Computed values

1. monoclinic Pt3NbS6Se2 (P2/m): PBE (remark: doubtful) N(E) within ~0.4 eV of EF 0.357 states/eV per atom
2. rhombohedral OsLiO3 (R-3c), +3% equibiaxial strain in (10-10): r2SCAN N(E) within ~0.2 eV of EF 0.582 states/eV per atom
3. ThNi2P2 (P4/nmm), +1.5% biaxial strain in the (100) plane: r2SCAN+rVV10 N(E) within ~0.2 eV of EF 0.416 states/eV per atom
4. Sb8Se6Te5S, sheet, +1% biaxial strain in its plane: LDA calculated band gap 0.44 eV
5. R8 Si: LDA average volume per atom 17.6 Å³/atom; vs lab value: Si (Fd-3m): volume 20.02 Å³/atom (diffraction)
6. orthorhombic NiCo7 (Pmm2), -0.75% equibiaxial strain in (001): WC magnetization M 1.47 μB per atom
7. hexagonal InMo3Te3 (P63/m), -0.5% equibiaxial strain in (11-20): PET-OMat-S (machine-learned potential) average volume per atom 26.4 Å³/atom
8. anatase HfO2 (I41/amd): GW (G0W0@PBE) calculated Eg^dir 6.639 eV; vs lab value: HfO2 (phase not stated): smallest direct gap 5.9 eV
9. orthorhombic Al2InNAs2 (Imm2): PBEsol average volume per atom 19.6 Å³/atom
10. cubic Cd2RhMn (Fm-3m): PBE magnetization M 0.92 μB per atom
11. tetragonal ZrCaO3 (P4mm): PBE calculated Eg^dir 3.850 eV
12. trigonal TiAl2PbO6 (P-3m1): PBE+D3(BJ) E_f -2.42 eV per atom
13. cubic CoBe (Pm-3m): PBE N(E) within ~0.2 eV of EF 0.969 states/eV per atom, average electron speed at the Fermi level 3.421 10⁵ m/s, spin polarization P close to the Fermi level -51.97 %, largest single-site spin moment (m_max) 0.371 μB
14. GaAl2B2N5 (R3m), R3m order with 25% unlike pairs: PBEsol average volume per atom 8.8 Å³/atom
15. tetragonal PbZrBa2O6 (P4/mmm), lattice parameters set to Ba2TiPbO6 values: r2SCAN+rVV10 calculated band gap 2.31 eV
16. monoclinic MnPS3 (C2/m), uniaxial strain ∥ [010]: +1.5%, transverse dimensions constant: LDA largest single-site spin moment (m_max) 4.536 μB; vs lab value: unstrained MnPS3 (C2/m): ordered moment 4.43 μB (for Mn, by neutron diffraction)
17. SrSnGe2 (P4/mmm), at 0.5 GPa: PW91 (remark: doubtful) N(E) within ~0.2 eV of EF 0.515 states/eV per atom, average electron speed at the Fermi level 5.569 10⁵ m/s
18. cubic OsMnTi2 (Fm-3m), at a pressure of 4.5 GPa: SevenNet-0 (machine-learned potential) softest optical mode frequency at q = 0 (negative if unstable) 116.3 cm^-1
19. CaVAsO6 (Cm): LDA calculated band gap 2.07 eV
20. In2Te5 (I4/m), +2.25% uniaxial strain along [001], other dimensions held: CHGNet 0.3.0 (machine-learned potential) strain energy 0.681 meV/atom, σ_uniaxial (tensile > 0) 0.263 GPa
21. cubic LaAs (Fm-3m), lattice parameters set to LaSb values: PBEsol calculated band gap 0.00 eV
22. orthorhombic ordered Mn2In0.5Al0.5B2 (Cmmm): r2SCAN N(E) within ~0.2 eV of EF 0.639 states/eV per atom, spin polarization P close to the Fermi level -26.37 %, largest single-site spin moment (m_max) 1.709 μB
23. CaGe3Se2S2 (P4/mmm): PBEsol C44 26.30 GPa
24. monoclinic Fe3MnB4 (Pm), +2% equibiaxial strain in (001): PBE N(E) within ~0.2 eV of EF 0.614 states/eV per atom, spin polarization P close to the Fermi level -67.27 %, largest single-site spin moment (m_max) 1.674 μB
25. orthorhombic Pb4C3Ge (Amm2): r2SCAN E_f 1.23 eV per atom
26. orthorhombic GaZrSrSb (Amm2), uniaxial strain ∥ [100]: +2%, transverse dimensions constant: SevenNet-0 (machine-learned potential) (remark: doubtful: it relaxed to a cell whose proportions differ from the given one's by over 8%) strain energy 2.664 meV/atom, σ_uniaxial (tensile > 0) 1.485 GPa
27. orthorhombic ZrS2 (Pca21): PET-MAD-S 1.6 (machine-learned potential) average volume per atom 20.2 Å³/atom
28. monoclinic Na3PS2Se2 (P21): PBEsol E_f -0.82 eV per atom
29. monoclinic ordered Sn0.2Si0.8 (C2/m), lattice parameters set to GeSi4 values: PET-OMat-S (machine-learned potential) modulus of rigidity (Hill average) 45.51 GPa, Hill-averaged Young's modulus 119.4 GPa, ν_VRH 0.312, isotropic aggregate VP 6.750 km/s, polycrystalline transverse sound velocity 3.528 km/s, Debye temperature from elastic constants 426.0 K
30. ScGa2Al3N6 (P3m1): PET-OMAD-S (machine-learned potential) C44 60.08 GPa
31. hexagonal Ga6N5P (P-6m2): SevenNet-l3i5 (machine-learned potential) (remark: doubtful: it includes the strain energy of another functional's geometry) E_f 0.30 eV per atom
32. tetragonal AlScLa2O6 (P4/mmm), at a pressure of 4 GPa: r2SCAN+rVV10 calculated band gap 3.43 eV